Crystal & Space group & System & experiment & Theory & Remark & Result \\
\hline
GeBi2Te4 & R-3m & - & band gap 0.18 eV & DD-RSH-CAM & - & calculated widest gap near the Fermi level 0.834 eV; calculated gap between filled and empty levels 0.834 eV \\
zincite (zinc oxide) & - & cobalt on the zinc site (Co$_{\mathrm{Zn}}$), 1 out of 24 & undoped ZnO (P63mc): band gap 3.37 eV (300 K) & r²SCAN & - & calculated widest gap near the Fermi level 0.944 eV; calculated gap between filled and empty levels 0.089 eV \\
Cd$_{3}$SSe$_{2}$ & Cc & arsenic on the sulfur site (As$_{\mathrm{S}}$), 1 out of 6 & - & PBEsol & doubtful: the moment doesn't fit the electron count, so bands are partly filled on this k-mesh & calculated widest gap near the Fermi level 0.380 eV; calculated gap between filled and empty levels 0.000 eV \\
Ga$_{4}$PAs$_{3}$ & Pm & selenium on the arsenic site (Se$_{\mathrm{As}}$) (site 5 of 6), 1 out of 12 & Ga4PAs3 (alloy, F-43m): band gap 1.72 eV (film, photoluminescence) & HSE06 & - & calculated widest gap near the Fermi level 1.293 eV; calculated gap between filled and empty levels 0.000 eV \\
MgCu2SiS4 & Pmn21 & Ta substituting for Cu, 1 in 8 & undoped MgCu2SiS4 (Pmn21): band gap 3.2 eV (powder, UV/Vis/NIR diffuse reflectance) & HSE12s & - & calculated widest gap near the Fermi level 1.720 eV; calculated gap between filled and empty levels 0.586 eV; net spin moment of the cell 2 μB; largest spin moment on one atom 0.842 μB \\
chalcopyrite zinc tin phosphide & I-42d & molybdenum on the zinc site (Mo$_{\mathrm{Zn}}$), 1 out of 8 & undoped ZnSnP2 (chalcopyrite, I-42d): band gap 1.45 eV & HSE06 & - & calculated widest gap near the Fermi level 0.602 eV; calculated gap between filled and empty levels 0.602 eV \\
zinc tetracyanoborate & - & neutral carbon monovacancy (V$_{\mathrm{C}}$) (site 1 of 2) in a sheet, 19-atom supercell & - & r²SCAN & - & calculated widest gap near the Fermi level 3.998 eV; calculated gap between filled and empty levels 3.998 eV \\
TiGe$_{3}$O$_{8}$ & P2/m & neutral germanium monovacancy (V$_{\mathrm{Ge}}$) (site 2 of 2), 48-atom supercell & - & r2SCANh & - & calculated widest gap near the Fermi level 1.692 eV; calculated gap between filled and empty levels 1.692 eV; net spin moment of the cell 4 μB; largest spin moment on one atom 0.780 μB \\